Zr8In2C3N3 [P-3m1]; DFT-r2SCAN; lattice constant a: 3.323 Å; lattice constant c: 25.50 Å
Fe2P-type palladium silicide, Si-site Re (site 2 of 2), dopant: Re, 11.1%; DFT-r2SCAN; lattice constant a: 6.654 Å; lattice constant c: 3.354 Å; mean distance from the doped site to its 9 nearest neighbours: 2.657 Å; change in volume per atom: 1.300 %
CsZnInCl6 [P312]; DFT-PBEsol; lattice constant a: 6.450 Å; lattice constant c: 7.766 Å
SnZnSSe, Cd substituting for Zn in a sheet, 1 in 9; DFT-r2SCAN; lattice constant a: 3.888 Å; height between the outermost atoms: 5.524 Å; mean distance from the doped site to its 3 nearest neighbours: 2.463 Å; change in area per atom: 0.558 %
Be3ZnS2Se2 [Cmm2]; DFT-r2SCAN; lattice constant a: 7.271 Å; lattice constant b: 7.294 Å; lattice constant c: 5.146 Å
ordered Cd0.75Zn0.25Te [Pm]; DFT-r2SCAN; lattice constant a: 7.478 Å; lattice constant b: 4.538 Å; lattice constant c: 7.896 Å
SrSi2 (strontium disilicide) [R-3m]; DFT-r2SCAN; lattice constant a: 3.955 Å; lattice constant c: 32.12 Å
Cd3ZnS3Te [Cm], Zn-site Cu, 1 of 4 replaced; DFT-r2SCAN; lattice constant a: 15.71 Å; lattice constant b: 4.055 Å; lattice constant c: 7.294 Å; mean distance from the doped site to its 4 nearest neighbours: 2.414 Å; change in volume per atom: -1.259 %
Ni5AuSn2 [Ama2]; DFT-r2SCAN; lattice constant a: 8.686 Å; lattice constant b: 5.316 Å; lattice constant c: 9.416 Å
Mg2CdZnTe4 [I-42m], In substituting for Cd, 1 in 4; DFT-r2SCAN; lattice constant a: 6.467 Å; lattice constant c: 25.27 Å; change in volume per atom: 0.675 %
YMoN3 [C2/c], V substituting for Mo, 1 in 8; DFT-HSE06; lattice constant a: 10.90 Å; lattice constant b: 9.455 Å; lattice constant c: 6.198 Å; mean distance from the doped site to its 4 nearest neighbours: 1.787 Å; change in volume per atom: -0.899 %
ZnTe (zinc telluride) [P6422], Zn-site Rh, 1 of 12 replaced; DFT-r2SCAN; lattice constant a: 4.232 Å; lattice constant c: 9.734 Å; mean distance from the doped site to its 4 nearest neighbours: 2.739 Å; change in volume per atom: -1.719 %
Ca3Pd2Ga3Ge [P-62m]; DFT-r2SCAN; lattice constant a: 7.323 Å; lattice constant c: 3.963 Å; density: 5.548 g/cm³; mean distance to the nearest neighbour: 2.819 Å; shortest distance between two atoms: 2.738 Å
WMo2SnS8 [Pm]; r2SCAN+D3(BJ); lattice constant a: 7.208 Å; lattice constant b: 3.258 Å; lattice constant c: 9.885 Å; density: 5.402 g/cm³; mean distance to the nearest neighbour: 2.423 Å; β of the conventional cell: 96.15 °
GaS (gallium(II) sulfide) [R-3m], S-site I, 1 of 14 replaced; r2SCAN+rVV10; lattice constant a: 3.610 Å; lattice constant c: 23.67 Å; mean distance from the doped site to its 3 nearest neighbours: 2.760 Å; change in volume per atom: 3.041 %
HfTa2SnSe8 [P2/m]; r2SCAN+D3(BJ); lattice constant a: 8.921 Å; lattice constant b: 3.648 Å; lattice constant c: 9.109 Å; density: 7.252 g/cm³; mean distance to the nearest neighbour: 2.595 Å; β of the conventional cell: 94.22 °
pseudolyonsite (copper(II) orthovanadate); DFT-r2SCAN (remark: not the ground state); lattice constant a: 6.224 Å; lattice constant b: 7.936 Å; lattice constant c: 6.437 Å; β of the conventional cell: 110.3 °; vs measured: a = 6.253, b = 8.002, c = 6.377 Å (powder X-ray diffraction, on the paper's own axes)
CdIn2SeTe3 [P1]; DFT-r2SCAN; lattice constant a: 6.259 Å; lattice constant b: 6.284 Å; lattice constant c: 7.561 Å
ordered Sc5Sb1.5As1.5 [P-62m], As-site Ga, 1 of 6 replaced; DFT-r2SCAN; lattice constant a: 8.192 Å; lattice constant c: 5.856 Å; mean distance from the doped site to its 11 nearest neighbours: 3.030 Å; change in volume per atom: 0.599 %
Hf7C2N5 [I4/mmm]; DFT-r2SCAN; lattice constant a: 3.223 Å; lattice constant c: 31.95 Å
Mg3La4Y [P4/mmm], La-site Sr (13-fold site), 1 of 16 replaced; DFT-r2SCAN; lattice constant a: 3.963 Å; lattice constant c: 16.78 Å; mean distance from the doped site to its 13 nearest neighbours: 3.783 Å; change in volume per atom: 0.939 %
TaNb4VN6 [R3], vanadium-site Ti, 1 of 4 replaced; DFT-r2SCAN; lattice constant a: 5.100 Å; lattice constant c: 16.55 Å; mean distance from the doped site to its 6 nearest neighbours: 2.185 Å; change in volume per atom: 0.311 %
WIr2Rh [Amm2]; DFT-r2SCAN; lattice constant a: 4.380 Å; lattice constant b: 5.489 Å; lattice constant c: 9.522 Å
Sb4SSeTe4 [R3m]; r2SCAN+D3(BJ); lattice constant a: 4.170 Å; lattice constant c: 60.09 Å